[r2SCAN+rVV10] HgSeSnTe (space group P63mc, No. 186), at a pressure of 4.5 GPa: cell length a = 4.059 Å, c-axis lattice parameter = 16.16 Å, ρ = 7.572 g/cc, mean NN distance = 2.691 Å, shortest Hg–neighbor distance in the first coordination shell = 2.607 Å, longest center-to-vertex distance in the Hg coordination polyhedron = 2.698 Å
[r2SCAN meta-GGA] intermetallic Pd2CuGa (space group P4/mmm, No. 123), (001)-plane biaxial strain: +1.6%: cell length a = 4.047 Å, c-axis lattice parameter = 3.388 Å, ρ = 10.36 g/cc, mean NN distance = 2.639 Å, shortest Pd–neighbor distance in the first coordination shell = 2.639 Å, longest center-to-vertex distance in the Pd coordination polyhedron = 2.862 Å
[r2SCAN+D3(BJ)] C4H5N3O5 (space group P-1, No. 2), at a pressure of 1 GPa: cell length a = 6.134 Å, length of lattice vector b = 6.758 Å, c-axis lattice parameter = 7.872 Å, ρ = 1.925 g/cc, mean NN distance = 1.137 Å, shortest H–neighbor distance in the first coordination shell = 0.972 Å; vs measured: C4H5N3O5 (P-1): a = 6.302, b = 6.923, c = 8.233 Å (single crystal, 170 K, single-crystal X-ray diffraction, on the paper's own axes)
[DFT (PBEsol)] CoPtNi2Si5 (space group Imm2): cell length a = 3.781 Å, length of lattice vector b = 3.791 Å, c-axis lattice parameter = 16.62 Å, ρ = 7.136 g/cc, mean NN distance = 2.295 Å
[r2SCAN meta-GGA] palladium platinum boride (Pd2PtB2) (space group C2, No. 5): cell length a = 9.081 Å, length of lattice vector b = 5.744 Å, c-axis lattice parameter = 5.402 Å, ρ = 11.74 g/cc, mean NN distance = 2.142 Å, ∠(a, c) of the conventional cell = 120.4 degrees
[r2SCAN meta-GGA] O3SiZn (space group Ibam, No. 72), uniaxial [001] strain of -1%: cell length a = 9.375 Å, length of lattice vector b = 10.96 Å, c-axis lattice parameter = 5.420 Å, ρ = 3.373 g/cc, mean NN distance = 1.681 Å, shortest Si–neighbor distance in the first coordination shell = 1.617 Å; vs measured: unstrained O3SiZn (ilmenite, R-3): density 5.253 g/cm³ (X-ray density, powder X-ray diffraction)
[r2SCAN meta-GGA] intermetallic V2CuGa (space group Ama2, No. 40): cell length a = 4.474 Å, length of lattice vector b = 6.831 Å, c-axis lattice parameter = 6.942 Å, ρ = 7.362 g/cc, mean NN distance = 2.390 Å
[r2SCAN meta-GGA] intermetallic Ag5Al4 (space group P-1, No. 2), uniaxial [001] strain of -1.5%: cell length a = 5.035 Å, length of lattice vector b = 5.032 Å, c-axis lattice parameter = 6.848 Å, ρ = 7.322 g/cc, mean NN distance = 2.713 Å, shortest Ag–neighbor distance in the first coordination shell = 2.704 Å
[r2SCAN meta-GGA] WC-type MoP: cell length a = 3.235 Å, c-axis lattice parameter = 3.181 Å, ρ = 7.310 g/cc, mean NN distance = 2.453 Å, shortest Mo–neighbor distance in the first coordination shell = 2.453 Å, longest center-to-vertex distance in the Mo coordination polyhedron = 2.453 Å; vs measured: a = 3.23 Å (hP2), density 7.34 g/cm³ (hexagonal, 298 K)
[r2SCAN+rVV10] tantalum tungsten vanadium telluride (Ta2WVTe8) (space group P3m1, No. 156), (0001)-plane biaxial strain: -1.6%: cell length a = 3.578 Å, c-axis lattice parameter = 28.34 Å, ρ = 8.547 g/cc, mean NN distance = 2.747 Å, shortest V–neighbor distance in the first coordination shell = 2.703 Å, longest center-to-vertex distance in the V coordination polyhedron = 2.703 Å
[rev-vdW-DF2] hafnium vanadium tin sulfide (HfVSn2S8) (space group P3m1, No. 156), (0001)-plane biaxial strain: +0.5%: cell length a = 3.597 Å, c-axis lattice parameter = 23.02 Å, ρ = 4.658 g/cc, mean NN distance = 2.530 Å, shortest Hf–neighbor distance in the first coordination shell = 2.539 Å, longest center-to-vertex distance in the Hf coordination polyhedron = 2.539 Å
[DFT (PBEsol)] intermetallic Ti6VCrMn8 (space group I4/mmm, No. 139): cell length a = 4.101 Å, c-axis lattice parameter = 23.32 Å, ρ = 7.025 g/cc, mean NN distance = 2.494 Å
[r2SCAN meta-GGA] Sc3PtZn2 (space group P-3m1): cell length a = 4.677 Å, c-axis lattice parameter = 5.738 Å, ρ = 7.040 g/cc, mean NN distance = 2.838 Å
[HSE06+D3] C10H22Cl4Se2Sn (space group C2/c, No. 15), at a pressure of 2 GPa: cell length a = 8.852 Å, length of lattice vector b = 11.23 Å, c-axis lattice parameter = 16.21 Å, ρ = 2.348 g/cc, mean NN distance = 1.302 Å, shortest Cl–neighbor distance in the first coordination shell = 2.391 Å; vs measured: C10H22Cl4Se2Sn (C2/c): a = 9.186, b = 11.811, c = 17.178 Å (single crystal, 120 K, single-crystal X-ray diffraction, on the paper's own axes)
[DFT (PBEsol)] CsBrCl6 (space group C2/m): cell length a = 8.522 Å, length of lattice vector b = 11.05 Å, c-axis lattice parameter = 5.804 Å, ρ = 2.711 g/cc, mean NN distance = 2.347 Å, ∠(a, c) of the conventional cell = 107.6 degrees
[HSE06 hybrid DFT] lutetium silver molybdenum oxide (LuAgMo2O8) (space group P-3m1, No. 164), at a pressure of 20 GPa: cell length a = 5.755 Å, c-axis lattice parameter = 5.618 Å, ρ = 6.212 g/cc, mean NN distance = 1.805 Å, shortest Ag–neighbor distance in the first coordination shell = 2.298 Å, longest center-to-vertex distance in the Ag coordination polyhedron = 2.298 Å
[r2SCAN meta-GGA] barium ruthenium nitride (Ba2RuN2) (space group I4/mmm, No. 139): cell length a = 4.166 Å, c-axis lattice parameter = 13.07 Å, ρ = 5.912 g/cc, mean NN distance = 2.251 Å
[HSE06 hybrid DFT] Al6As6GaIn3Sb4 (space group C2, No. 5), uniaxial [100] strain of +1%: cell length a = 6.059 Å, length of lattice vector b = 29.90 Å, c-axis lattice parameter = 5.980 Å, ρ = 4.638 g/cc, mean NN distance = 2.564 Å, shortest Al–neighbor distance in the first coordination shell = 2.500 Å
[r2SCAN meta-GGA] tantalum tungsten boride (Ta2WB6) (space group R-3m, No. 166), uniaxial [11-20] strain of +1%: cell length a = 5.310 Å, c-axis lattice parameter = 9.991 Å, ρ = 12.40 g/cc, mean NN distance = 1.963 Å, shortest W–neighbor distance in the first coordination shell = 2.425 Å, longest center-to-vertex distance in the W coordination polyhedron = 2.436 Å
[r2SCAN meta-GGA] hafnium tungsten titanium silicide (HfWTi2Si4) (space group Pmm2, No. 25), at a pressure of 12 GPa: cell length a = 2.982 Å, length of lattice vector b = 8.107 Å, c-axis lattice parameter = 4.769 Å, ρ = 8.216 g/cc, mean NN distance = 2.581 Å, shortest Ti–neighbor distance in the first coordination shell = 2.548 Å
[r2SCAN+rVV10] MoS4Se2Sn2 (space group P-3m1, No. 164): cell length a = 3.600 Å, c-axis lattice parameter = 17.88 Å, ρ = 5.125 g/cc, mean NN distance = 2.555 Å
[r2SCAN meta-GGA] titanium boride (Ti5B6) (space group Cmmm, No. 65): cell length a = 3.041 Å, length of lattice vector b = 22.23 Å, c-axis lattice parameter = 3.267 Å, ρ = 4.574 g/cc, mean NN distance = 2.043 Å
[HSE06+D3] C22F14 (space group C2/m, No. 12): cell length a = 8.977 Å, length of lattice vector b = 7.693 Å, c-axis lattice parameter = 13.33 Å, ρ = 1.933 g/cc, mean NN distance = 1.325 Å, ∠(a, c) of the conventional cell = 98.24 degrees; vs measured: a = 8.956, b = 7.671, c = 13.26 Å (X-ray diffraction, on the paper's own axes)
[r2SCAN meta-GGA] potassium gold chloride (KAuCl4) (space group P21/c, No. 14), uniaxial [010] strain of +2.4%: cell length a = 8.635 Å, length of lattice vector b = 6.539 Å, c-axis lattice parameter = 12.18 Å, ρ = 3.669 g/cc, mean NN distance = 2.447 Å, shortest K–neighbor distance in the first coordination shell = 3.172 Å; vs measured: KAuCl4 (P21/c): a = 8.619, b = 6.35, c = 12.169 Å (178 K, X-ray diffraction, on the paper's own axes); unstrained KAuCl4 (monoclinic, P21/c): density 3.75 g/cm³